First-principles data

Cu2In2Se3S in No. 5
functional: DD-RSH-CAM with spin-orbit coupling
calculated band gap: 1.16 eV
measured: CuInSe1.5S0.5 (alloy, I-42d): band gap 1.1 eV (film, 295 K, optical transmission)